Computed values

ZnCaAsBr (space group R3m) was studied in DFT (PBEsol), where its atomic volume equals 33.1 Å³/atom. Within DFT (PBEsol), MAX-phase GaMo₂C (-2.4% strain along [11̄00], no Poisson relaxation) is found to have a mean NN distance of 2.239 Å, a shortest Ga–neighbor distance in the first coordination shell of 2.709 Å and a maximum distance from Ga to its first-shell neighbors of 3.036 Å. AlYO₃ (space group R3m) was studied in DFT (r2SCAN), where its formation energy equals -3.59 eV per atom. Experimentally, AlYO3 (perovskite, Pnma) has a formation enthalpy of -1813.4 kJ/mol (298 K). Within PET-OMat-S (machine-learned potential), TaAlO₄ (space group P4̄2₁m) is found to have an atomic volume of 11.0 Å³/atom. Experimentally, TaAlO4 (C2/m) has a volume of 11.73 Å³/atom (diffraction). Hf₂W₂SeTe₇ (space group P3m1) was studied in DFT (PBEsol), where its density of states within about 0.4 eV of the Fermi energy equals 0.380 states/eV per atom. GaCo₂CuO₄ (space group C2/m) (under biaxial strain of +1.6% in the (100) plane) was studied in PET-MAD-S 1.6 (machine-learned potential), where its atomic volume equals 10.3 Å³/atom. Al₂MnRu (space group P4/mmm) was studied in DFT (PBEsol) (remark: doubtful), where its total magnetic moment per atom equals 0.60 Bohr magnetons per atom. Within DFT (r2SCAN), Mo₃WC₄ (space group Pmm2) is found to have an atomic volume of 10.4 Å³/atom.